Computed values

We ran HSE12 on W6B3C in Amm2 and found that its volume is 11.3 Å³ per atom. When CaZrRhAl in F-43m, no. 216 is calculated with B3LYP, the volume is 18.8 Å³ per atom. We ran r²SCAN on ScAlGa in Cmcm and found that its volume is 18.1 Å³ per atom. We ran r²SCAN on CdHg2Zn2Se5 in Imm2, no. 44 and found that its volume is 26.5 Å³ per atom. We ran GGA-PBEsol on Rb2MgSiO4 in I-42m and found that its volume is 15.6 Å³ per atom. We ran r²SCAN on HfSnTe4 in I-4, no. 82 and found that its volume is 40.1 Å³ per atom. We ran rev-vdW-DF2 on BS in P-3m1, no. 164 and found that its volume is 13.8 Å³ per atom. When chalcopyrite CuAlS2 (at 2 GPa) is calculated with PET-MAD-S 1.6 (machine-learned potential), the volume is 17.9 Å³ per atom. In the lab, CuAlS2 (I-42d) at ambient pressure shows a volume of 18.57 Å³/atom (diffraction). When BaZnGa in Imm2, no. 44 is calculated with GGA-PBEsol, the volume is 24.6 Å³ per atom. When Sr5Mg3Ge4 in P-43m is calculated with GGA-PBEsol, the volume is 30.3 Å³ per atom. We ran r²SCAN on MgCd4S2Se3 in R3m, no. 160 (-4.5% uniaxial strain along [0001]) and found that its volume is 26.4 Å³ per atom. When ScZrSnC in P-6m2, no. 187 is calculated with r²SCAN, the volume is 18.1 Å³ per atom. We ran GGA-PBEsol on Y2Cu3Al in Cm, no. 8 and found that its volume is 17.9 Å³ per atom. We ran PET-OMAD-S (machine-learned potential) on SrZnInGe2 in Imm2, no. 44 and found that its volume is 22.5 Å³ per atom. We ran HISS+SOC on PdAuSn4 in P4/mmm, no. 123 and found that its volume is 23.6 Å³ per atom. When Sc4Se3STe2 in C2, no. 5 is calculated with DFT-LDA, the volume is 24.6 Å³ per atom. When NbW2Mo9 in Immm, no. 71 is calculated with HISS, the volume is 15.6 Å³ per atom. We ran r2SCAN+rVV10 on CaHSCl in P63mc and found that its volume is 22.8 Å³ per atom. When BiTaS4 in I41/a, no. 88 is calculated with MACE-MPA-0 (machine-learned potential), the volume is 24.4 Å³ per atom. When MgGePAs in R3m, no. 160 is calculated with r²SCAN, the volume is 23.9 Å³ per atom. When Ba5SSe4 in Immm, no. 71 is calculated with OFR2, the volume is 34.5 Å³ per atom. We ran SCAN on hexagonal Li3P in P63/mmc and found that its volume is 14.7 Å³ per atom. In experiments on it, the volume is 14.63 Å³/atom (167 K, diffraction). When MgZn3O4 in P-43m, no. 215 is calculated with AM05, the volume is 11.9 Å³ per atom. When MgO2 in Pa-3, no. 205 is calculated with WC, the volume is 9.6 Å³ per atom. We ran AM05 on TiNb2CN2 in P3m1 and found that its volume is 10.5 Å³ per atom. When Cs4TlBr5 in I4, no. 79 is calculated with MACE-MPA-0 (machine-learned potential), the volume is 47.9 Å³ per atom. When Sn2GeSi in P-6m2, no. 187 is calculated with HSE, the volume is 27.9 Å³ per atom. We ran GGA-PBEsol on BaCu2GeS3Se in P1, no. 1 (-1% biaxial strain in the (100) plane) and found that its volume is 21.9 Å³ per atom. We ran rVV10 on Ta2CTe2 in R-3m, no. 166 and found that its volume is 20.7 Å³ per atom. When YHfNi4Ga2 in P-6m2 is calculated with SevenNet-l3i5 (machine-learned potential), the volume is 15.5 Å³ per atom. We ran MACE-MPA-0+D3(BJ) (machine-learned potential) on CaAgSeCl in R-3m, no. 166 and found that its volume is 24.1 Å³ per atom. When Na2SrPbBr6 in R3, no. 146 is calculated with TPSSh, the volume is 34.7 Å³ per atom.